Simulation summary

Calculations on ordered Hf0.5Zr0.5GeO4 (P2) (biaxially strained by +1% in the (100) plane) with GW (G0W0@PBE) yield a theoretical smallest direct gap of 5.549 eV. Calculations on a sheet of Sb4S3SeTe2 (+2.4% uniaxial strain in its plane, at right angles to a shortest lattice vector) with HSE06@PBE yield a theoretical smallest direct gap of 1.413 eV. With DFT-PBE, we obtain for GaScO3 (R32) (biaxially strained by -1% in the (0001) plane) a theoretical smallest direct gap of 3.909 eV. With HSE06@PBE, we obtain for Ge4OS3 (Pm) a theoretical smallest direct gap of 1.895 eV. With DFT (LDA), we obtain for InScYN3 (Imm2) (biaxially strained by -2.4% in the (001) plane) a theoretical smallest direct gap of 1.124 eV. With PBE0, we obtain for marcasite FeS2 (Pnnm) (+1.6% axial strain in the [001] direction) a theoretical smallest direct gap of 3.450 eV. With HSE06@PBE, we obtain for Zn3SeTe2 (P3m1) a theoretical smallest direct gap of 1.462 eV. With DFT-PBE, we obtain for ordered CuIn0.5Ga0.5O2 (Pmma) (+4.5% axial strain in the [001] direction) a theoretical smallest direct gap of 0.417 eV. With GW (G0W0@PBE), we obtain for HgCdPBr (Pmm2) (at 8 GPa) a theoretical smallest direct gap of 2.357 eV. With DFT-r2SCAN, we obtain for stishovite (SiO2) (P42/mnm) (at 4 GPa) a theoretical smallest direct gap of 6.691 eV. When SiO2 (P42/mnm) at ambient pressure is measured, the optical gap is 8.75 eV (single crystal, 290 K, optical absorption threshold). Calculations on 21R-SiC (R3m) (-1% axial strain in the [1-100] direction) with DFT-PBE yield a theoretical smallest direct gap of 2.926 eV. In experiments on unstrained SiC (3C, F-43m), the smallest direct gap is 6.0 eV (298 K). With GFN1-xTB (tight binding), we obtain for a sheet of WTiMoS6 (+1% uniaxial strain in its plane, at right angles to a shortest lattice vector) (remark: doubtful: the gap is so narrow that the bands may be crossed or inverted) a theoretical smallest direct gap of 0.067 eV. With HSE06@PBE, we obtain for ordered MgTe0.75S0.25 (Cm) a theoretical smallest direct gap of 2.640 eV. Calculations on AlYBN3 (P3m1) (lattice fixed to that of InAlBN3) with HSEsol yield a theoretical smallest direct gap of 3.311 eV. With GW (G0W0@PBE), we obtain for AlBN2 (Pmmn) a theoretical smallest direct gap of 5.025 eV. Calculations on wurtzite LiCl with DFT-PBE yield a theoretical smallest direct gap of 5.951 eV. In experiments on LiCl (rock-salt, Fm-3m), the band gap is 9.5 eV (approximate). Calculations on InNa3F6 (Fm-3m) (at 20 GPa) with DFT-r2SCAN yield a theoretical smallest direct gap of 6.285 eV. Calculations on Ga2CS (R3m) (+2% uniaxial strain along [0001]) with AM05 yield a theoretical smallest direct gap of 1.371 eV. With PBEsol0, we obtain for brookite TiO2 (Pbca) a theoretical smallest direct gap of 4.504 eV. In experiments on it, the band gap is 3.0 eV (brookite). Calculations on TaAlCa2O6 (I4/m) (at 16 GPa) with HSE06@PBE yield a theoretical smallest direct gap of 6.244 eV. With HSE06@PBE, we obtain for HfZrSn2S8 (C2/m) (+0.5% uniaxial strain along [010]) a theoretical smallest direct gap of 1.179 eV. With GW (G0W0@PBE), we obtain for ZnMg2O3 (P-3m1) a theoretical smallest direct gap of 4.962 eV. Calculations on ordered MoS1.75Se0.25 (Pm) (+2.25% axial strain in the [010] direction) with HSE06@PBE yield a theoretical smallest direct gap of 1.851 eV. With HSE06@PBE, we obtain for a two-dimensional crystal of ordered Sn0.5Si0.5SSe (+6% equibiaxial in-plane strain) a theoretical smallest direct gap of 1.298 eV.